Simulation summary

c-boron phosphide / DFT-PBEsol / bulk elastic modulus 169 GPa [lab value: bulk modulus = 174 GPa (zinc blende, powder, 300 K, XRD in diamond anvil cell)]
tetragonal In₂BP₃ (space group #119) / SCAN / harmonic average of the effective mass of holes over crystal directions 0.198 m₀
orthorhombic YRu₂Si₂ (space group #69) / PET-OMAD-S (machine-learned potential) / V/N 16.2 A^3/atom
antifluorite potassium telluride, P = 3 GPa / GW (G0W0 from PBE) / calculated E_gap 4.10 eV
rhombohedral ordered In₀.₅Ga₀.₅P (space group #166) / DFT-PBEsol / DOS within ~0.2 eV of EF 0.535 states/eV per atom / average vF 7.067 10⁵ m/s / intraband plasma frequency ωp (isotropic average) 7.032 eV / free-carrier plasma energy in the ab plane 6.991 eV / c-axis unscreened plasma energy 7.114 eV / ρ0λ averaged over transport directions 8.758 10⁻¹⁶ Ω m²
B2 HfRu / DFT-PBE / V/N 17.1 A^3/atom [lab value: volume = 16.77 Å³/atom (diffraction)]
InN (indium nitride), -1.5% equibiaxial strain in (0001) / r2SCANh / calculated smallest direct gap 0.691 eV [lab value: unstrained InN (wurtzite, P63mc): band gap = 0.69 eV (298 K)]
hexagonal diamond silicon (space group #194), P = 2 GPa / DFT-HSE06 / calculated E_gap 0.94 eV [lab value: Si (4-layer polytype, P63/mmc) at ambient pressure: band gap = 1.2 eV (optical transmission)]
AlAs (aluminum arsenide), uniaxial [001] strain of -0.5% / DFT (LDA) / harmonic average of the effective mass of holes over crystal directions 0.224 m₀
NiAs-type scandium monotelluride (space group #194) / DFT-PBEsol / bulk elastic modulus 70 GPa
rhombohedral SrHgO₂ (space group #166) / SevenNet-l3i5 (machine-learned potential) / V/N 21.1 A^3/atom [lab value: SrHgO2 (P3221): volume = 20.14 Å³/atom (diffraction)]
CuAu-ordered GaAlN2 (space group P-4m2) / DFT (LDA) / harmonic average of the effective mass of holes over crystal directions 0.544 m₀